First-principles data

Ba₂Ta₂O₇ in Imma (+2.4% shear strain between [001] and [010]) was studied in PBEsol (remark: without LO-TO splitting), where its maximum zone-center phonon frequency (no LO-TO splitting) equals 849 cm⁻¹. Within PET-OMat-S (machine-learned potential), Pt₃Pd₃Ag₃In₂Ga in Cmm2 is found to have a volume per atom of 16.8 Å³/atom. CaC₂N₂Se₂ in C2/c was studied in r²SCAN, where its calculated min. direct gap equals 3.427 eV. Measurements on unstrained TiSe2 (P-3m1) find a volume of 21.80 Å³/atom (diffraction). Within rMS-RPBEl, TiSe₂ in Pbcn (-1.6% biaxial strain in the (001) plane) is found to have a volume per atom of 21.9 Å³/atom. Within MVS, MgHg₂Se₃ in Cmc2₁ is found to have an electron band mass of 0.16 mₑ. Within HSE06, Mg₂CdTeSe₂ in Cc is found to have a calculated E_gap of 2.60 eV. Experiment gives WAlO4 (C2/m) a volume of 9.78 Å³/atom (diffraction). WAlO₄ in C2/m was studied in PBEsol, where its volume per atom equals 9.9 Å³/atom. Sr2Mn2OTe2F2 in I4/mmm was studied in PBEsol, where its formation energy equals -2.00 eV per atom. In5AlAs3Bi3 in P3m1 (on the lattice of In5AlAs3Sb3) was studied in PBEsol, where its calculated E_gap equals 0.00 eV. Within HSE12s, ZrVWSi₆ in Fmm2 is found to have a calculated E_gap of 0.00 eV. Sc₂MgZn in P4/mmm was studied in PET-MAD-S 1.6 (machine-learned potential), where its compression modulus equals 61 GPa. Within r2SCAN-L, W₂Si in I4/mcm is found to have a DOS near E_F (about ±0.2 eV) of 0.602 states/eV per atom.